Calculated properties

Calculations on tetragonal MgNbPt₆ [P4/mmm] with r2SCAN meta-GGA yield an Im ε_inter at ħω = 0.5 eV of 18, an Im ε_inter at ħω = 0.75 eV of 29, an Im ε_inter at ħω = 1 eV of 46, an Im ε_inter at ħω = 1.25 eV of 51, an Im ε_inter at ħω = 1.5 eV of 41 and an Im ε_inter at ħω = 2 eV of 30.
With HSE06 hybrid DFT, we obtain for monoclinic AgSnAsSe₃ [P2₁/m] a calculated Eg^dir of 0.97 eV, a calculated E_gap with SO coupling of 0.81 eV and a calculated min. direct gap (incl. SOC) of 0.95 eV.
Calculations on trigonal Y₆MnSn₂S₁₄ [P3] with r2SCAN meta-GGA yield an elastic tensor component C15 of -0.7 GPa.
Calculations on Ca3Al2Ge2 [Immm] with r2SCAN meta-GGA yield a R(450 nm) of 45 %, a R(550 nm) of 44 %, a R(633 nm) of 45 % and a R(650 nm) of 44 %.
Calculations on tetragonal Fr₂ZnF₅ [P4/mmm] with r2SCAN meta-GGA yield an electron effective mass mn* (density of states) of 15 m_0, a 300 K effective density of conduction-band states NC of 1.4e+21 per cm³, a hole effective mass mp* of 2.7 m_0, a density-of-states mass md* for holes of 11 m_0, an effective density of states in the valence band at 300 K of 9.4e+20 per cm³ and a spacing between the uppermost valence band and the next one of like spin of 0.36 eV.
In experiments on Mg3Pt (P63/mmc), the volume is 18.87 Å³/atom (diffraction). Calculations on hexagonal Mg₃Pt [P6₃/mmc] with r2SCAN meta-GGA yield a mean atomic volume of 18.9 Å³/atom.
With r2SCAN+U, we obtain for LuTiO₃ perovskite an electron effective mass mn* (density of states) of 2.4 m_0, a 300 K effective density of conduction-band states NC of 9.6e+19 per cm³, a gap to the next-higher conduction band in the same spin channel of 0.00 eV, an exchange splitting between the conduction band minima of the two spin channels of 0.58 eV, a hole effective mass mp* of 6.1 m_0 and a density-of-states mass md* for holes of 8.1 m_0.
With r2SCAN+rVV10, we obtain for Tl6IBr3F2 [C2/m] a number of electrons in occupied 6s states per Tl atom of 1.8, a Tl 6s-band center vs. VBM (occupied states) of -3.88 eV, a number of electrons in occupied 6p states per Tl atom of 0.8, a Tl 6p-band center vs. VBM (occupied states) of -3.02 eV, a number of electrons in occupied 5p states per I atom of 5.2 and an I 5p-band center vs. VBM (occupied states) of -1.28 eV.
Calculations on orthorhombic Sr₆Au₅As [Immm] with r2SCAN meta-GGA yield a volume-normalised absorption cross-section of a small spherical particle in water over 400–700 nm of 29 μm²/μm³ and a volume-normalised absorption cross-section of a small spherical particle in water over 700–1350 nm of 10 μm²/μm³.
With r2SCAN meta-GGA, we obtain for SrTaO2N [Cc] an E_hull of 0.0 meV atom⁻¹, a cohesive energy of the solid of 6.72 eV atom⁻¹, a crystallographic density Dx of 7.94 g cm⁻³ and a formation energy E_f calculated with spin–orbit coupling (SOC) of -2.674 eV atom⁻¹.
Calculations on Fe2Co5AlB2 [P4/mbm] with r2SCAN meta-GGA yield a number of electrons in occupied 3d states per Fe atom of 6.5, an occupied Fe 3d band center relative to the Fermi level of -3.58 eV, a number of electrons in occupied 3d states per Co atom of 7.9, an occupied Co 3d band center relative to the Fermi level of -2.36 eV, a number of electrons in occupied 3p states per Al atom of 2.5 and an occupied Al 3p band center relative to the Fermi level of -4.12 eV.
Calculations on orthorhombic Cs₅I₄Cl [Immm] with r2SCAN+rVV10 yield a number of electrons in occupied 5p states per Cs atom of 6.0, a Cs 5p-band center vs. VBM (occupied states) of -6.83 eV, a number of electrons in occupied 5p states per I atom of 5.8, an I 5p-band center vs. VBM (occupied states) of -0.35 eV, a number of electrons in occupied 3p states per Cl atom of 5.8 and a Cl 3p-band center vs. VBM (occupied states) of -1.04 eV.
With r2SCAN meta-GGA, we obtain for rhombohedral CrSn₃(PO₄)₆ [R3] a number of electrons in occupied 3p states per P atom of 1.0, a P 3p-band center vs. VBM (occupied states) of -5.02 eV, a number of electrons in occupied 2p states per O atom of 5.0 and an O 2p-band center vs. VBM (occupied states) of -2.76 eV.
With r2SCAN+U, we obtain for Mg2FeRuO6 [R3] an electron mass m* in the basal (ab) plane of 1.9 m_0 and an electron effective mass me* along the c direction of 4.4 m_0.
Calculations on monoclinic Li₂ZrGeSe₄ [P2/m] with HSE06 hybrid DFT yield a calculated Eg^dir of 0.72 eV, a calculated E_gap with SO coupling of 0.40 eV and a calculated min. direct gap (incl. SOC) of 0.71 eV.
With r2SCAN+rVV10, we obtain for trigonal CsPrGeI₆ [P312] (remark: 4f levels left out) a calculated Eg^dir of 2.99 eV, a calculated E_gap with SO coupling of 2.81 eV and a calculated min. direct gap (incl. SOC) of 2.83 eV.
Calculations on tetragonal BaAg₂BiS₄ [I-42m] with r2SCAN+rVV10 yield an EFG tensor eigenvalue Vzz for Ag of 14.1 ×10²¹ V/m², a η of the EFG at Ag of 0.00, an EFG tensor eigenvalue Vzz for Ba of -4.00 ×10²¹ V/m², a η of the EFG at Ba of 0.00, a Ba quadrupolar coupling magnitude of 22.8 MHz and a highest zero-field quadrupole resonance frequency of the Ba nuclei of 11.4 MHz.
Calculations on Cs2U2S5 [Cmce] with r2SCAN+rVV10 yield an electron effective mass along [010] of 6.4 m_0 and an electron effective mass me* along the c direction of 6.5 m_0.
Calculations on TiSn6F16 [C2/c] with r2SCAN+rVV10 yield a bandgap pressure coefficient αP of -167 meV/GPa, a calculated slope of Eg versus the natural logarithm of volume of 3.84 eV, a calculated logarithmic volume derivative of the minimum direct bandgap of 3.84 eV and a K of 23.0 GPa.
Calculations on CaRh2GaSi [I4mm] with r2SCAN meta-GGA yield a bulk modulus of 113 GPa.
Calculations on trigonal CsLi₂AcBi₂ [P-3m1] with r2SCAN+rVV10 yield a Bi 6s-band center vs. VBM (occupied states) of -9.87 eV, a number of electrons in occupied 6p states per Bi atom of 4.3 and a Bi 6p-band center vs. VBM (occupied states) of -1.30 eV.
With r2SCAN meta-GGA, we obtain for tetragonal La₅In₂Bi [I4/mcm] a μ0M of 0.005 T and a spin polarization at the Fermi level of 7 %.
Calculations on monoclinic BaYCuS₃ [P2₁/m] with r2SCAN meta-GGA yield an elastic tensor component C11 of 84.0 GPa, an elastic tensor component C12 of 38.6 GPa, an elastic tensor component C13 of 38.6 GPa, an elastic tensor component C22 of 123 GPa, an elastic tensor component C23 of 27.2 GPa and an elastic tensor component C33 of 104 GPa.
With r2SCAN meta-GGA, we obtain for tetragonal Ba₂C [P4/mmm] an unscreened Drude plasma energy of 1.90 eV, a lowest bare plasma energy over all polarisations of 1.48 eV, a plasmonic quality factor −ε1/ε2 at 633 nm of 0.44, a solar absorptance at zero transmittance of 56 %, a light transmittance τv of a 10 nm layer of 65 % and a spectral width of the hyperbolic regime of 0.00 eV.